First-principles data

At the r²SCAN level, tavorite-type LiMg(SO$_{4}$)F shows a density ρ of 2.77 g/cm3, an energy above the lowest-energy combination of other phases of 2 meV per atom and a cohesive energy of the solid of 4.72 eV atom⁻¹.

According to r2SCAN+rVV10, tetragonal KLi$_{2}$CuS$_{2}$ (I4mm) has a magnetic moment per atom of 0.0 μB per atom.

According to PBE, TaIrSb (Pnma) has a magnetic moment per atom of 0.0 μB per atom.

According to r²SCAN, orthorhombic Cs$_{2}$AgSb (Cmcm) has a density ρ of 4.84 g/cm3, an energy above the lowest-energy combination of other phases of -22 meV per atom and a cohesive energy of the solid of 2.20 eV atom⁻¹.

According to r²SCAN, tetragonal BaCuZnAs$_{2}$ (I$\bar{4}$m2) has a formation energy per atom of -0.7 eV atom⁻¹.

According to r2SCAN+U, monoclinic MnNb$_{3}$O$_{6}$ (C2/m) has a V/N of 12 Å³/atom. When MnNb3O6 (Immm) is measured, the volume is 11.77 Å³/atom (298 K, diffraction).

According to r²SCAN, MnThN2 (P4/mmm) has a density ρ of 10.02 g/cm3, an energy above the lowest-energy combination of other phases of -64 meV per atom, a cohesive energy of the solid of 6.11 eV atom⁻¹ and an electronic density of states at the Fermi level N(E$_{F}$) of 0.07 per eV per atom.

According to PBE, orthorhombic Eu$_{2}$MgAg (Amm2) has a magnetic moment per atom of 0.0 μB per atom.

At the r²SCAN level, NaCuZnF₆ (R-3) shows a density ρ of 4.12 g/cm3, an energy above the lowest-energy combination of other phases of 11 meV per atom and a cohesive energy of the solid of 3.59 eV atom⁻¹.

According to r2SCAN+rVV10, tetragonal SrHfS$_{4}$ (P4$_{2}$/mmc) has a magnetic moment per atom of 0.0 μB per atom.

At the r²SCAN level, orthorhombic YGa (Pnma) shows a density ρ of 5.53 g/cm3, an energy above the lowest-energy combination of other phases of 5 meV per atom, a cohesive energy of the solid of 4.24 eV atom⁻¹ and an electronic density of states at the Fermi level N(E$_{F}$) of 0.54 per eV per atom.

According to r²SCAN, tetragonal Li$_{2}$CoNi$_{3}$Ge$_{2}$ (P$\bar{4}$m2) has a bulk modulus B$_{0}$ of 144 GPa.

According to r2SCAN+U+rVV10, tetragonal CoI$_{6}$ (I4$_{1}$/a) has a formation energy per atom of -0.1 eV atom⁻¹.

According to r²SCAN, monoclinic KCuCr$_{2}$Se$_{4}$ (C2) has a formation energy per atom of -0.8 eV atom⁻¹.

According to r²SCAN, LiYbSb (P-62m) has a calculated band gap of 0.0 eV.

At the r²SCAN level, orthorhombic GdBiCuO$_{4}$ (Cmcm) shows a magnetic moment per atom of 0.0 μB per atom.

According to r2SCAN+U, tetragonal BaLaFe$_{2}$O$_{6}$ (P4/mmm) (remark: the magnetic order is undecided) has a maximum local magnetic moment of 3.76 Bohr magnetons, a net magnetization of 0.86 T, an absolute value of the spin polarization at E$_{F}$ of 100 % and a magnetic energy difference ΔE = E$_{other}$ − E$_{FM}$ (lowest-energy other order) of 3 meV per magnetic atom.

At the r2SCAN+U level, RbKMnCl5 (Pmmm) shows a density ρ of 2.48 g/cm3 and an energy above the lowest-energy combination of other phases of 17 meV per atom.

At the PBE level, LiRh2Ir (Imm2) shows a density ρ of 12.31 g/cm3, an energy above the lowest-energy combination of other phases of 3 meV per atom, a cohesive energy of the solid of 5.25 eV atom⁻¹ and an electronic density of states at the Fermi level N(E$_{F}$) of 0.90 per eV per atom.

According to r²SCAN, orthorhombic Eu$_{2}$HOBr (Cmme) has a density ρ of 6.35 g/cm3, an energy above the lowest-energy combination of other phases of 38 meV per atom, a cohesive energy of the solid of 4.29 eV atom⁻¹ and an electronic density of states at the Fermi level N(E$_{F}$) of 0.11 per eV per atom.

According to r2SCANh, orthorhombic Bi$_{2}$CuO$_{2}$Br$_{3}$ (Imm2) has a magnetic moment per atom of 0.0 μB per atom.

At the r²SCAN level, orthorhombic AlF$_{3}$ (Cmmm) shows a G-modulus of 49.1 GPa and a modulus of elasticity of 124 GPa.

According to r²SCAN, trigonal VFe$_{2}$Co$_{3}$H$_{3}$ (P31m) has a V/N of 8 Å³/atom.

According to HSEsol, monoclinic CuCdBS$_{3}$ (Cc) has a calculated band gap of 2.7 eV.